Task: estimate the DFT-HSE06 result for In8Ga7Al16IrO48 (P1).
Answer: calculated band gap 2.17 eV

Q: What does DFT-HSE06 give for PrLi2BO4 (I-42m) (remark: 4f levels left out)?
A: The calculated band gap is 5.75 eV.

Q: What does DFT-r2SCAN give for Pt2Ca4Si (P4/mmm)?
A: The calculated band gap is 0.00 eV.

Q: What does DFT-r2SCAN give for Rb2GeBr4 (P21/m)?
A: The calculated band gap is 3.50 eV.

Q: What does DFT-HSE06 give for Ca3AuN (Pm-3m)?
A: The calculated band gap is 0.00 eV.

Task: estimate the DFT-HSE06 result for Pb2InTe2I (Cmcm) (remark: without spin-orbit coupling).
Answer: calculated band gap 0.45 eV

Q: What does r2SCAN+rVV10 give for Cd10Ag14Cs3 (P-3)?
A: The calculated band gap is 0.00 eV.

Q: What does r2SCAN+rVV10 give for Nd2RbPTe2 (P-3m1) (remark: 4f levels left out)?
A: The calculated band gap is 0.43 eV.

Q: What does DFT-r2SCAN give for Be2CuPt4 (I4/mmm)?
A: The calculated band gap is 0.00 eV.

Q: What does DFT-r2SCAN give for NiGe64 (R-3m)?
A: The calculated band gap is 0.09 eV.

Task: estimate the HSE06 with spin-orbit coupling result for orthorhombic palladium disulfide.
Answer: calculated band gap 0.86 eV
When it is measured, the band gap is 0.7 eV.

Q: What does DFT-r2SCAN give for Ca4Al6O13 (I-43m)?
A: The calculated band gap is 4.52 eV.

Q: What does DFT-HSE06 give for VAg2KS4 (I-42m)?
A: The calculated band gap is 0.63 eV.

Task: estimate the DD-RSH-CAM with spin-orbit coupling result for Ga2ZnGeP4 (I-42m).
Answer: calculated band gap 2.09 eV

Q: What does HSEsol give for perovskite lanthanum indate?
A: The calculated band gap is 4.43 eV.

Task: estimate the DFT-HSE06 result for InScO3 (R3c).
Answer: calculated band gap 4.49 eV